DFT results

Q: What does PW91 give for Cs2PdHgI3Cl3 (Fmm2) (remark: doubtful: the cell and its end members may not have kept one structure)?
A: The ΔE_mix vs. I4/mmm Cs2PdHgCl6 and I4/mmm Cs2PdHgI6 is 18.93 meV/atom.

Task: estimate the GFN1-xTB (tight binding) result for GaAl5As5P (Pm).
Answer: bulk modulus B0 66 GPa

Q: What does r2SCAN meta-GGA give for orthorhombic PdCo (110) (#47) (film 4.2 angstroms in thickness) (remark: doubtful: it includes the strain energy of another functional's geometry)?
A: The surface energy γ is 1.68 J m⁻².

Task: estimate the SevenNet-l3i5 (machine-learned potential) result for rhombohedral ZnPd (11-20) (#166) (film 4.2 angstroms in thickness).
Answer: surface energy γ 1.44 J m⁻²

Q: What does DFT (PBEsol) give for rhombohedral VInC2 (#160)?
A: The elastic stiffness c13 is 90.97 GPa, the elastic stiffness c33 is 248.1 GPa, the elastic stiffness c44 is 33.65 GPa, the Poisson's ratio (Hill) is 0.357, the speed of sound (longitudinal, polycrystalline) is 6.034 km s⁻¹ and the polycrystalline transverse sound velocity is 2.844 km s⁻¹.

Q: What does MACE-MPA-0 (machine-learned potential) give for V_{Sb}^{0} (next to 6 Mn, 1 Ni and 3 Pt) in trigonal Ni2PtMn3Sb3 (#156) (36-atom simulation cell, with respect to the elemental phases)?
A: The defect formation enthalpy ΔHf is 2.99 eV.

Task: estimate the RPBE result for orthorhombic Ga2In2TeSe3 (#42) (remark: doubtful: it includes the strain energy of another functional's geometry).
Answer: ΔHf -0.37 eV atom⁻¹

Task: estimate the PET-OMat-S+D3(BJ) (machine-learned potential) result for a sheet of monoclinic W3S5Te (#8) (2 monolayers).
Answer: cleavage energy 0.53 J m⁻²

Q: What does DFT (PBE) give for orthorhombic WTa2ZrC4 (#65)?
A: The average DOS within approximately ±0.4 eV of the Fermi level is 0.317 states/eV per atom.

Q: What does r²SCAN+D3(BJ) give for orthorhombic GaScZnO4 (#74)?
A: The speed of sound (longitudinal, polycrystalline) is 7.356 km s⁻¹, the polycrystalline transverse sound velocity is 3.859 km s⁻¹ and the elastic-constant Debye temperature TD is 577.8 K.

Q: What does r²SCAN+rVV10 give for F_{i}^{0} in tetragonal potassium tetrafluoroaurate(III) (#140) (24 atoms per supercell)?
A: The net magnetic moment of the simulation cell (spin only) is 1 μ_B and the largest atomic spin magnetic moment is 0.416 μ_B.

Task: estimate the TPSS result for Ge_{Al} (site 3 of 4) in kyanite (Al2SiO5) (1/8 substitution) (remark: doubtful).
Answer: net magnetic moment of the simulation cell (spin only) 0.500 μ_B and largest atomic spin magnetic moment 0.191 μ_B

Q: What does WC give for Cu_{i}^{0} in monoclinic ordered Si2.5Ge0.5C2 (#8) (30 atoms per supercell)?
A: The average DOS within approximately ±0.4 eV of the Fermi level is 0.076 states/eV per atom.

Q: What does SevenNet-0 (machine-learned potential) give for phase III nitrate of potash?
A: The mean atomic volume is 16.4 Å³ per atom.
When KNO3 (R3m) is measured, the volume is 15.92 Å³/atom (diffraction).

Task: estimate the rSCAN result for orthorhombic Ti3TaSi4 (#47).
Answer: average DOS within approximately ±0.4 eV of the Fermi level 0.548 states/eV per atom

Task: estimate the r²SCAN+D3(BJ) result for a sheet of hexagonal indium(II) sulfide (#187) (3 monolayers).
Answer: electron affinity χ 4.61 eV

Q: What does DFT (PBEsol) give for Si_{Sn}^{0} in monoclinic Sn2GeSiO8 (#12) (36-atom simulation cell, with respect to the elemental phases)?
A: The defect formation enthalpy ΔHf is -2.64 eV.

Task: estimate the DFT (PBEsol) result for V_{Te}^{0} (site 5 of 5) in monoclinic GaCsTe2 (#15) (32 atoms per supercell).
Answer: average outward relaxation of the first-neighbor shell around the defect -0.046 Å and maximum change in position of a host atom 0.563 Å

Task: estimate the DFT (PBE) result for the (100) surface of HfWTe8 (P422) (19.8 Å film).
Answer: average DOS within approximately ±0.2 eV of the Fermi level 0.542 states/eV per atom

Q: What does r2SCAN meta-GGA give for V_{Te}^{0} in rhombohedral SnPbSTe (#160) (28 atoms per supercell) (remark: doubtful)?
A: The net magnetic moment of the simulation cell (spin only) is 0.190 μ_B and the largest atomic spin magnetic moment is 0.008 μ_B.

Q: What does DFT (PBE) give for a sheet of orthorhombic germanium(II) selenide (3 monolayers)?
A: The ionisation energy is 4.52 eV.
Measurements on GeSe (orthorhombic (GeS-type, Pnma)) find an ionisation energy of 5.47 eV (photoemission).

Q: What does PBEsol+D3(BJ) give for Sb_{Se} (site 1 of 3) in trigonal Zn6S2Se3Te (#156) (1/9 substitution) (remark: doubtful: it includes the strain energy of another functional's geometry)?
A: The substitutional energy is 2.39 eV.

Q: What does DFT-LDA give for dhcp aluminium (0001) (#194) (film 11.8 angstroms in thickness)?
A: The average DOS within approximately ±0.2 eV of the Fermi level is 0.480 states/eV per atom.

Q: What does PBE+D3(BJ) give for monoclinic MoReTa2S8 (#8)?
A: The ΔE_mix vs. Pm TaMoS4 and Pm TaReS4 is -9.826 meV/atom.

Q: What does PET-OMat-S (machine-learned potential) give for ferroelectric LiNbO3 (R3c)?
A: The mean atomic volume is 11.1 Å³ per atom.
In the lab, LiNbO3 (R3c) shows a volume of 10.62 Å³/atom (diffraction).

Q: What does DFT (PBE) give for ScGa2Al3N6 (C2/m)?
A: The hole effective mass (harmonic mean over directions) is 0.543 m0.

Q: What does DFT (PBEsol) give for hexagonal V2STe2 (11-20) (#187) (film 5.6 angstroms in thickness)?
A: The magnetic moment is 0.04 μB/atom.

Q: What does PBE+D3 give for Te_{i}^{0} in monoclinic In8TeSSe6 (#8) (32-atom simulation cell, with respect to the elemental phases) (remark: doubtful: it includes the strain energy of another functional's geometry)?
A: The defect formation enthalpy ΔHf is 1.42 eV.

Task: estimate the DFT (PBEsol) result for trigonal PbSnSSe (11-20) (#156) (film 4.1 angstroms in thickness).
Answer: avg. NN distance rNN 2.679 Å, slab thickness d between the centres of the outermost atoms 1.893 Å and minimum atomic pair distance r_min 2.669 Å

Task: estimate the DFT (PBEsol) result for trigonal ordered Cd0.5Zn0.5S (11-20) (#156) (film 3.9 angstroms in thickness).
Answer: ionisation energy 6.26 eV

Q: What does r2SCAN meta-GGA give for hexagonal ordered MgS0.25Se0.75 (#187)?
A: The computed minimum direct band gap is 2.902 eV.

Q: What does r2SCAN meta-GGA give for a (100) film of hafnium monosilicide (thickness ≈ 14 Å, Pd substituted for the outermost Hf)?
A: The average DOS within approximately ±0.2 eV of the Fermi level is 0.376 states/eV per atom.